Within N12, trigonal ZrMo₃Se₂Te₆ [P3m1] (on the lattice of TiMo3Se2Te6) is found to have a near-Fermi-level density of states (DOS, window half-width ≈ 0.4 eV) of 0.322 states/eV per atom.

monoclinic TiSnS₂Se₂ [Cm] (-2.4% uniaxial strain along [010], other dimensions held) was studied in r²SCAN+D3(BJ), where its calculated energy gap equals 0.00 eV.

Within DFT (PBEsol), MnLi2SiTe4 [I-42m] (on the lattice of MgLi2SiTe4) is found to have an elastic stiffness coefficient c33 of 31.89 GPa, an elastic stiffness coefficient c44 of 9.65 GPa, a maximum local spin moment of 4.077 μB, a Voigt-Reuss-Hill Poisson ratio ν_VRH of 0.329, a longitudinal wave velocity of the polycrystalline aggregate of 3.089 km/s and a transverse acoustic velocity v_T in polycrystalline form of 1.559 km/s.

Within DFT (PBEsol), rhombohedral CuInTe₂ [R3m] is found to have a transverse acoustic velocity v_T in polycrystalline form of 1.702 km/s and a θ_D from elastic constants of 184.1 K. Measurements on CuInTe2 (I-42d) find a transverse speed of sound of 1.85 km/s (at room temperature, by ultrasonic pulse-echo, on a polycrystal). Measurements on CuInTe2 (chalcopyrite, I-42d) find a Debye temperature of 195 K (calorimetric, 0 K value, low-temperature specific heat).

trigonal CSe₂ [P3̄m1] was studied in MS0, where its near-Fermi-level density of states (DOS, window half-width ≈ 0.2 eV) equals 0.591 states/eV per atom and its average electron speed at the Fermi level equals 6.245 10⁵ m/s.

Within DFT (PBEsol), orthorhombic Mg₂Cd₃S₃Se₂ [Imm2] (+1% uniaxial strain along [001]) is found to have a m_e* of 0.15 mₑ.

rhombohedral In₃Al₂P₃As₂ [R3m] was studied in GFN1-xTB (tight binding), where its volume per atom equals 24.5 A^3/atom.

Within SevenNet-l3i5 (machine-learned potential), Cd5MgS3Se3 [P3m1] is found to have a bulk modulus of 49 GPa.

Within HSE06 hybrid DFT, Au2SnSb [Pmc21] (remark: doubtful: it includes the strain energy of another functional's geometry) is found to have a heat of formation of -0.02 eV/atom.

cubic BaSrTiRuO₆ [F4̄3m] (+4.5% uniaxial strain along [111], other dimensions held) was studied in r2SCAN meta-GGA, where its near-Fermi-level density of states (DOS, window half-width ≈ 0.2 eV) equals 0.230 states/eV per atom, its spin polarization near the Fermi level equals -100 %, its maximum local spin moment equals 1.268 μB, its strain energy equals 23.55 meV/atom and its longitudinal stress in uniaxial tension (+) or compression (−) equals 13.00 GPa.

Within DFT (PBEsol), In4B3N6P [R3m] is found to have a calculated energy gap of 0.00 eV.

Within PET-OMat-S (machine-learned potential), tetragonal Sn₂TiO₄ [P4₂/mbc] (+4.5% biaxial strain in the (001) plane) is found to have a volume per atom of 17.2 A^3/atom.

ThCr2Si2-type BaPd₂As₂ (at 3 GPa) was studied in r2SCAN meta-GGA, where its near-Fermi-level density of states (DOS, window half-width ≈ 0.2 eV) equals 0.414 states/eV per atom.

Within PET-OMat-S (machine-learned potential), orthorhombic W₂MoGe₂Si₄ [Fmm2] (+3% shear strain between [001] and [100]) is found to have a strain energy of 4.038 meV/atom and a shear stress σ_s of 3.019 GPa.

ScRhGe [P-62m] (+1.6% uniaxial strain along [11-20], other dimensions held) was studied in r²SCAN+rVV10, where its near-Fermi-level density of states (DOS, window half-width ≈ 0.2 eV) equals 0.374 states/eV per atom, its strain energy equals 3.378 meV/atom and its longitudinal stress in uniaxial tension (+) or compression (−) equals 4.079 GPa.

Within DFT (PBEsol), trigonal Sr₃Sc₂TiO₉ [P3̄m1] is found to have a volume per atom of 13.0 A^3/atom.